Computed values

Calculations on TlRuCrO6 (P-31c, No. 163) with DFT-r2SCAN yield an average volume per atom of 11.7 Å³ per atom.
With DFT-r2SCAN, we obtain for ZnSb2SeSCl2 (Cm, No. 8) an average volume per atom of 26.6 Å³ per atom.
With DFT-r2SCAN, we obtain for Sr2AgSb (Fm-3m, No. 225) an average volume per atom of 31.3 Å³ per atom.
Calculations on SrY2F8 (P4/mmm, No. 123) with SevenNet-l3i5 (machine-learned potential) yield an average volume per atom of 16.0 Å³ per atom.
Calculations on Fe2CoAlC (P4/mmm) with DFT-PBEsol yield an average volume per atom of 10.1 Å³ per atom.
Calculations on Sr2Rh2GeSi (P4mm, No. 99) (biaxially strained by -3% in the (001) plane) with PET-OMat-S (machine-learned potential) yield an average volume per atom of 24.3 Å³ per atom.
Calculations on delafossite ScCuO2 (R-3m, No. 166) (biaxially strained by +1.5% in the (11-20) plane) with DFT-PBEsol yield an average volume per atom of 12.8 Å³ per atom. In the lab, unstrained ScCuO2 (R-3m) shows a volume of 12.75 Å³/atom (diffraction).
With BEEF-vdW, we obtain for Zr3S2Se2Te2 (P-3m1, No. 164) an average volume per atom of 28.4 Å³ per atom.
With SevenNet-0 (machine-learned potential), we obtain for vanadium monotelluride (VTe) (Cmcm, No. 63) (-1.2% [100] uniaxial strain) (remark: doubtful: it relaxed to a cell whose proportions differ from the given one's by over 8%) an average volume per atom of 22.0 Å³ per atom. Experiment gives unstrained VTe (P63/mmc) a volume of 20.61 Å³/atom (diffraction).
Calculations on CaMgTi4O10 (Amm2, No. 38) (+1% [001] uniaxial strain) with r2SCAN+D3(BJ) yield an average volume per atom of 13.8 Å³ per atom.
Calculations on IrPt6Ag3 (P3m1, No. 156) with DFT-r2SCAN yield an average volume per atom of 15.7 Å³ per atom.
With PET-MAD-S 1.6 (machine-learned potential), we obtain for Au2SnSb (P4/mmm, No. 123) an average volume per atom of 23.3 Å³ per atom.
Calculations on Ta5VPtSb (Pmm2) with r2SCAN+rVV10 yield an average volume per atom of 17.2 Å³ per atom.
Calculations on Cu2SnTe3 (Cc, No. 9) (-2% [001] uniaxial strain) with PET-OMat-S (machine-learned potential) yield an average volume per atom of 29.2 Å³ per atom.
With revTPSS, we obtain for HfTiAsSb (P6_3mc, No. 186) an average volume per atom of 20.4 Å³ per atom.
Calculations on MAX-phase V2GaC (+1% [1-100] uniaxial strain) with r2SCAN+rVV10 yield an average volume per atom of 11.8 Å³ per atom.
With vdW-DF-cx, we obtain for SrCa2TeN4 (Pmn2_1, No. 31) an average volume per atom of 18.1 Å³ per atom.
Calculations on ScAgMo2O8 (P-3m1, No. 164) with PET-MAD-S 1.6+D3(BJ) (machine-learned potential) yield an average volume per atom of 15.4 Å³ per atom.
With PET-MAD-S 1.6+D3(BJ) (machine-learned potential), we obtain for In2Ga3Al3As8 (P3m1, No. 156) (P3m1 ordering, 0% unlike pairs) an average volume per atom of 23.9 Å³ per atom.
With rVV10, we obtain for C6H2F4O2 (P21/c) (+3% biaxial strain in the (010) plane) an average volume per atom of 10.6 Å³ per atom.
Calculations on Au2Ag3 (P2/m) with DFT (LDA) yield an average volume per atom of 16.4 Å³ per atom.
With DFT-PBEsol, we obtain for ScIr2Hf (Fm-3m, No. 225) an average volume per atom of 16.7 Å³ per atom.
Calculations on SrB2F8 (P-3m1, No. 164) with r2SCAN+rVV10 yield an average volume per atom of 12.3 Å³ per atom. Experimentally, SrB2F8 (Pbca) has a volume of 14.03 Å³/atom (296 K, diffraction).
With rSCAN, we obtain for ZrPdAg (I4mm, No. 107) an average volume per atom of 17.9 Å³ per atom.